As measured, Ge1 O8 Zr3 (I-42m) has a volume of 10.91 Å³/atom (diffraction). According to SevenNet-0 (machine-learned potential), Ge1 O8 Zr3 (space group Pmmm) has a mean atomic volume of 12.5 Å^3/atom.
According to LDA, La3CoSn (space group Pm-3m) (+1.6% biaxial strain in the (111) plane, other dimensions held) has a DOS near EF (about ±0.2 eV) of 0.776 states/eV per atom, a ΔE vs. the undeformed cell of 5.778 meV atom⁻¹ and an average in-plane stress (σxx + σyy)/2 (tensile > 0) of 2.027 GPa.
According to GGA-PBEsol, C1 Mg1 N2 (space group P6_3/mmc) (+2.25% shear strain between [1-100] and [11-20]) (remark: doubtful) has a κph ∥ c at 300 K of 17.09 W m-1 K-1.
At the r²SCAN+SOC level, In4 N1 P3 (space group R3m) (remark: doubtful: the average over energy may be far from the value at the Fermi level itself, and can even change the other way) shows a DOS near EF (about ±0.2 eV) of 0.044 states/eV per atom.
At the GGA-PBEsol level, KVBr5Cl (space group Imm2) (remark: doubtful: the cell and its end members may not have kept one structure) shows a formation energy referenced to the F-43m phases of KVCl6 and KVBr6 of -7.889 meV atom⁻¹.
At the HSE06 level, rhombohedral Ni3C (+2.4% biaxial strain in the (0001) plane, other dimensions held) shows a DOS near EF (about ±0.2 eV) of 0.366 states/eV per atom, a ΔE vs. the undeformed cell of 14.06 meV atom⁻¹ and an average in-plane stress (σxx + σyy)/2 (tensile > 0) of 9.120 GPa.
According to GLLB-SC, MgCd3Se4 (space group P3m1) has a calculated electronic band gap of 1.97 eV.
Experiment gives LiNbO3 (R3c) a = 5.148, c = 13.863 Å (single crystal, congruent composition) and a density of 4.6 g/cm³. At the r²SCAN level, rhombohedral LiNbO3 (space group R3c) shows an a of 5.137 Å, a lattice parameter c of 13.88 Å, a mass density of 4.642 g cm⁻³, an average nearest-neighbor distance of 1.913 Å, a smallest first-neighbour distance of lithium of 2.049 Å and a distance from Li to its farthest first-shell neighbor of 2.239 Å.
According to evGW0@r²SCAN, Ge3 S8 Sn1 (space group P-4) (on the lattice of SnGe3Se8) has a calculated electronic band gap of 3.95 eV.
According to BEEF-vdW, Li5 P1 S1 (space group P4/mmm) has an electron effective mass m* of 0.51 m_e.
At the SevenNet-l3i5+D3(BJ) (machine-learned potential) level, Br3 Cl3 Rb1 Sc1 Zn1 (space group P1) shows an aggregate shear-wave velocity VS of 1.331 km/s and a Debye temperature from elastic wave velocities of 142.3 K.
At the GGA-PBEsol level, Mn2 Ni1 Pt9 (space group P-3m1) (+2.4% biaxial strain in the (0001) plane) shows a lowest ω_opt(Γ) (< 0 if imaginary) of 75.58 1/cm.
At the GGA-PBEsol level, Al1 Co1 Ir1 Ta1 (space group P4mm) shows an electrical resistivity at 300 K of 15.8 micro-ohm cm.
According to r²SCAN0, KGaGe (space group P63/mmc) has a calculated smallest direct gap of 1.784 eV.
At the r²SCAN+SOC level, SnGe5Si2 (space group I-4) (remark: doubtful: it includes the strain energy of another functional's geometry) shows an E_f of 0.03 eV/atom.
According to GLLB-SC, Br2 I2 In2 Pb1 (space group C2/m) (+2.4% biaxial strain in the (100) plane) has a calculated smallest direct gap of 2.753 eV.
At the HSE06 level, Ac2 Lu2 S1 Te5 (space group Cm) shows a mass density of 7.444 g cm⁻³, an average nearest-neighbor distance of 2.998 Å, an a of 13.96 Å, a lattice parameter b of 4.297 Å, a lattice parameter c of 10.97 Å and a β (conventional cell) of 92.15 deg.
At the r²SCAN level, RbCs2NbO4 (space group I-42m) shows a lowest ω_opt(Γ) (< 0 if imaginary) of 32.19 1/cm, an average high-frequency dielectric constant of 2.656, a long-wavelength index of refraction (isotropic average) of 1.630 and a ne − no of 0.037.
According to vdW-DF3-opt2, Ag1 Ga2 Na1 S4 (space group I-4) has a mean atomic volume of 22.2 Å^3/atom.
Experimentally, Ag1 Ga1 Se2 (chalcopyrite, I-42d) has a band gap of 1.8 eV (298 K, direct). According to HSE06, Ag1 Ga1 Se2 (space group P3m1) has a calculated electronic band gap of 0.00 eV.
According to r²SCAN, InAlPAs (space group R3m) has a mean atomic volume of 24.3 Å^3/atom.
According to GGA-PBEsol, Ti4RhCu (space group P4/mmm) has a compression modulus of 153 GPa.
At the r²SCAN level, Ca1 F4 Sr1 (space group P4/nmm) (2 + 2 superlattice) shows a mean atomic volume of 14.8 Å^3/atom.
At the PET-OMAD-S (machine-learned potential) level, Ga3Al2P3As2 (space group R3m) shows a lowest ω_opt(Γ) (< 0 if imaginary) of 49.61 1/cm, a direction-averaged lattice contribution to the thermal conductivity at 300 K of 26.44 W m-1 K-1, a lattice thermal conductivity perpendicular to the c axis at 300 K of 31.15 W m-1 K-1, a κph ∥ c at 300 K of 17.02 W m-1 K-1 and a mean κ_lat of the monoisotopic crystal at T = 300 K of 26.84 W m-1 K-1.
According to r²SCAN+D3(BJ), RbK2Bi (space group Fm-3m) has an E_f of -0.54 eV/atom.
At the PET-OMat-S (machine-learned potential) level, Cd6 Pb1 Te7 (space group R3m) shows an E_f of -0.42 eV/atom.
According to HSE06, As1 Ba4 Br2 Rh1 (space group P2/m) has a calculated electronic band gap of 1.25 eV.
According to r²SCAN, Al3 Fe6 Si2 V1 (space group Cmmm) (+1.6% uniaxial strain along [001], other dimensions held) has a lowest ω_opt(Γ) (< 0 if imaginary) of 194.4 1/cm.
According to PET-OMAD-S (machine-learned potential), As2 Cu1 In3 Se2 (space group P-4m2) has a compression modulus of 56 GPa.
According to MGGAC, In4P3Sb (space group Pmm2) has an electron effective mass m* of 0.11 m_e.
According to r²SCAN, Ba4SbCl5 (space group Immm) has a mh* (harmonic average over directions) of 0.708 m_e.
At the HSE06 level, K1 Na1 S2 Zn1 (space group C2/c) shows an aggregate shear-wave velocity VS of 1.695 km/s and a Debye temperature from elastic wave velocities of 195.1 K.